Simulation summary

Formula  Space group  System  Theory  Volume per atom [A^3/atom]  measured
yttrium cadmium indium oxide (YCdInO4)  #160  at p = 7.5 GPa  r²SCAN  14.4  -
NbSiC2  #156  -  r²SCAN  12.2  -
nickel chromium oxide (Ni2Cr2O7)  #12  -  PBE+U  12.0  -
ordered GaP0.5As0.5  #156  -  PET-OMAD-S (machine-learned potential)  21.4  -
Mg3B5C  #38  +1.2% (010) biaxial strain  PET-OMAD-S (machine-learned potential)  9.3  -
aluminum vanadium oxide (AlV3O6)  #146  -  SevenNet-0 (machine-learned potential)  10.3  -
2H-AlP  -  -3.6% (11-20) biaxial strain  DFT-LDA  19.2  -
Ni2SeO  #123  at p = 2.5 GPa  PET-OMat-S (machine-learned potential)  13.5  -
half-Heusler NbCoSb  -  +1.6% (001) biaxial strain  GGA-PBEsol  17.4  -
Sr2Hg4CdIn intermetallic  #166  -  GGA-PBEsol  25.3  -
SrLaZnNbO6  #216  -  MACE-MPA-0+D3(BJ) (machine-learned potential)  12.9  -
rock-salt InSe  Fm-3m  -  PBE+D3(BJ)  24.9  -
PdCo3 intermetallic  #221  -  GGA-PBE  12.1  -
In8N7P  #8  -  r²SCAN  16.7  -
vanadium tungsten nitride (VWN2)  #44  uniaxial strain ε = -2% along [100]  PET-MAD-S 1.6 (machine-learned potential)  9.3  -
cesium zinc bromide (Cs3ZnBr5)  #140  -3% (001) biaxial strain  PET-OMAD-S (machine-learned potential)  36.6  -
SiGe  P3m1  -  SevenNet-0 (machine-learned potential)  21.8  -
fcc Au  -  +1.5% (001) biaxial strain  SevenNet-0 (machine-learned potential)  18.2  unstrained Au (Fm-3m): volume 16.88 Å³/atom (293 K, diffraction)
MnFeNi intermetallic  #8  uniaxial strain ε = -1.5% along [010]  GGA-PBE  10.9  -
InGa2AlSb4  Pm  -  PET-OMAD-S (machine-learned potential)  30.1  -
calcium strontium iridium oxide (Ca2SrIrO6)  #225  -  GGA-PBEsol  14.6  -
sodium lithium telluride (NaLiTe)  #129  -  PET-OMAD-S (machine-learned potential)  24.4  NaLiTe (Pnma): volume 25.07 Å³/atom (diffraction)
GeSe2O6  #14  -  GGA-PBE  14.0  -
orthorhombic BaCl2  #62  -  PET-OMAD-S (machine-learned potential)  28.4  volume 29.24 Å³/atom (diffraction)